PBE run on W2MoSi6 [C222], +2% biaxial strain in the (001) plane finished: lattice constant a = 4.705 Å, lattice constant b = 8.158 Å, lattice constant c = 6.549 Å, density = 8.351 g/cm³, mean distance to the nearest neighbour = 2.562 Å, shortest distance from W to its first shell of neighbours = 2.579 Å
PBEsol run on KPb₂SbF₂ [P6̄m2], pressurized to 2 GPa finished: lattice constant a = 3.899 Å, lattice constant c = 10.59 Å, density = 7.306 g/cm³, mean distance to the nearest neighbour = 2.819 Å, mean distance from the Sb site to its 6 nearest neighbours = 3.011 Å
r2SCAN run on Sc₂In₃Al₂N₇ [R3m], uniaxially strained by +0.5% along [0001] finished: lattice constant a = 3.152 Å, lattice constant c = 54.25 Å, density = 6.259 g/cm³, mean distance to the nearest neighbour = 2.199 Å, shortest distance from Al to its first shell of neighbours = 2.127 Å, longest distance from Al to its first shell of neighbours = 2.142 Å
r2SCAN run on face-centered cubic Mo finished: lattice constant a = 3.993 Å, density = 10.01 g/cm³, mean distance to the nearest neighbour = 2.823 Å; vs experiment: Mo (Im-3m): density = 10.22 g/cm³ (at STP)
r²SCAN+D3(BJ) run on Sn₃PtS₆Se₂ [Cm] finished: lattice constant a = 24.16 Å, lattice constant b = 3.670 Å, lattice constant c = 6.345 Å, density = 5.500 g/cm³, mean distance to the nearest neighbour = 2.518 Å, β of the conventional cell = 104.7 °
PBE+D3(BJ) run on VW₂NbS₈ [Pmm2] finished: lattice constant a = 3.188 Å, lattice constant b = 11.88 Å, lattice constant c = 5.531 Å, density = 6.089 g/cm³, mean distance to the nearest neighbour = 2.390 Å, shortest distance from V to its first shell of neighbours = 2.352 Å
PBEsol run on MnCo2NiB2 [Cm] finished: lattice constant a = 6.895 Å, lattice constant b = 4.141 Å, lattice constant c = 4.962 Å, density = 8.220 g/cm³, mean distance to the nearest neighbour = 2.094 Å, β of the conventional cell = 133.8 °
PBE run on In₃Cu₅O₄ [C2] finished: lattice constant a = 6.285 Å, lattice constant b = 7.398 Å, lattice constant c = 9.219 Å, density = 5.669 g/cm³, mean distance to the nearest neighbour = 1.982 Å, β of the conventional cell = 97.02 °
PBE run on Be₅Fe₂Al₄ [C2/m], (001) in-plane biaxial strain of -1.2% finished: lattice constant a = 7.445 Å, lattice constant b = 4.319 Å, lattice constant c = 7.854 Å, density = 3.595 g/cm³, mean distance to the nearest neighbour = 2.289 Å, shortest distance from Al to its first shell of neighbours = 2.456 Å
r2SCAN run on TiWN₂ [P6̄m2], pressurized to 4 GPa finished: lattice constant a = 2.859 Å, lattice constant c = 5.477 Å, density = 11.13 g/cm³, mean distance to the nearest neighbour = 2.129 Å, mean distance from the Ti site to its 6 nearest neighbours = 2.177 Å
PBEsol run on GaAl4BN6 [P3m1] finished: lattice constant a = 3.043 Å, lattice constant c = 14.82 Å, density = 3.807 g/cm³, mean distance to the nearest neighbour = 1.812 Å
PBE run on YMn₂Al₂ [Imma] finished: lattice constant a = 4.136 Å, lattice constant b = 6.275 Å, lattice constant c = 12.81 Å
PBE+D3(BJ) run on BiSb₃Te₆ [R3m], uniaxially strained by -0.5% along [11̄00] finished: lattice constant a = 4.285 Å, lattice constant c = 60.07 Å, density = 6.966 g/cm³, mean distance to the nearest neighbour = 3.045 Å, shortest distance from Bi to its first shell of neighbours = 3.056 Å, longest distance from Bi to its first shell of neighbours = 3.229 Å
r2SCAN run on In₂Ga₃AlSb₆ [P3m1] finished: lattice constant a = 4.428 Å, lattice constant c = 21.95 Å, density = 5.331 g/cm³, mean distance to the nearest neighbour = 2.692 Å, shortest distance from Al to its first shell of neighbours = 2.675 Å, longest distance from Al to its first shell of neighbours = 2.697 Å
PBEsol run on CdZnTiSe₄ [I4̄], (001) in-plane biaxial strain of +1.5% finished: lattice constant a = 5.651 Å, lattice constant c = 11.15 Å, density = 5.050 g/cm³, mean distance to the nearest neighbour = 2.445 Å, shortest distance from Se to its first shell of neighbours = 2.402 Å, longest distance from Se to its first shell of neighbours = 2.637 Å
PBE run on Mo₂CoS₄ [C2/m] finished: lattice constant a = 12.38 Å, lattice constant b = 3.202 Å, lattice constant c = 5.920 Å, density = 5.902 g/cm³, mean distance to the nearest neighbour = 2.332 Å, β of the conventional cell = 114.7 °; vs experiment: a = 13.091, b = 3.277, c = 5.897 Å (diffraction, on the paper's own axes)